Bi2InTe3Cl3 [Cm] by r2SCAN+rVV10 → atomic volume 33.5 Å^3/atom
PbTl4Se3 [I4/mcm] by HSE06 → calculated electronic band gap 0.20 eV; vs experiment: PbTl4Se3 (tetragonal, P4/ncc): band gap = 0.34 eV (single crystal, ellipsometry / UV-vis diffuse reflectance)
TlGaS2 [I-4m2] by HSEsol → formation energy -0.66 eV per atom
Al4MgCeC4 [P-3m1] by r2SCAN → maximum local magnetic moment 0.09 μB, magnetic polarization J 0.01 T, absolute value of the spin polarization at EF 59 %, energy of the lowest non-ferromagnetic order relative to the ferromagnetic state 0.0 meV per magnetic atom
Ga2V3 [P4/mbm] by PBE → atomic volume 14.3 Å^3/atom
CrO(OH) [Pmn21] by r2SCAN → G-modulus 114.6 GPa, Young's modulus 284 GPa
VSrHO2 [P4/mmm] by r2SCAN+rVV10 → maximum local magnetic moment 1.25 μB, magnetic polarization J 0.00 T, energy of the lowest non-ferromagnetic order relative to the ferromagnetic state -154 meV per magnetic atom; vs experiment: ordered moment = 1.56 μB (for V)
MnSO5H [C2/c] by PBE → atomic volume 11.6 Å^3/atom
Ti3PbO7 [P21/m] by r2SCAN → atomic volume 12.2 Å^3/atom
FeMn2NiO6 [P1] by r2SCAN → density 5.53 g cm⁻³, ΔE vs. competing phases 19 meV per atom, crystal binding energy relative to isolated atoms 5.08 eV per atom
CoRb4H6 [Im-3m] by r2SCAN → calculated electronic band gap 0.00 eV
Mn3CaC4 [P-43m] by r2SCAN → energy of the lowest non-ferromagnetic order relative to the ferromagnetic state 97 meV per magnetic atom
Hg3SO4 [P-1] by HSE06 → calculated electronic band gap 2.70 eV
Ni3K2F12 [P-4m2] by r2SCAN+U (remark: the magnetic order is undecided) → maximum local magnetic moment 1.56 μB, magnetic polarization J 0.14 T, absolute value of the spin polarization at EF 80 %, energy of the lowest non-ferromagnetic order relative to the ferromagnetic state 0.0 meV per magnetic atom
CdIr2Ho6 [P-6] by r2SCAN (remark: 4f moments left out; the magnetic order is undecided) → magnetic moment 0.06 Bohr magnetons per atom
BaCaMo2O8 [I-4] by HSE06 → calculated electronic band gap 5.33 eV
Co2Sc [P63/mmc] by r2SCAN → maximum local magnetic moment 1.69 μB, magnetic polarization J 0.69 T, absolute value of the spin polarization at EF 47 %, energy of the lowest non-ferromagnetic order relative to the ferromagnetic state 66 meV per magnetic atom
Fe3As2P4 [Pnnm] by r2SCAN → magnetic moment 0.00 Bohr magnetons per atom
MnLaSiO [P4/nmm] by r2SCAN → maximum local magnetic moment 3.24 μB, magnetic polarization J 0.00 T, absolute value of the spin polarization at EF 0.0 %, energy of the lowest non-ferromagnetic order relative to the ferromagnetic state -22 meV per magnetic atom
InYO3 [P63/mmc] by PBE → magnetic moment 0.00 Bohr magnetons per atom
CuRa2NaO4 [I4/mmm] by r2SCAN → calculated electronic band gap 1.02 eV
Co2CaO4 [I41/a] by r2SCAN+U → calculated min. direct gap 1.77 eV
AgRb2Sb [Cmcm] by HSE06 → calculated electronic band gap 1.77 eV
CoFeYH6 [R3m] by r2SCAN → maximum local magnetic moment 1.78 μB, magnetic polarization J 0.00 T, energy of the lowest non-ferromagnetic order relative to the ferromagnetic state -24 meV per magnetic atom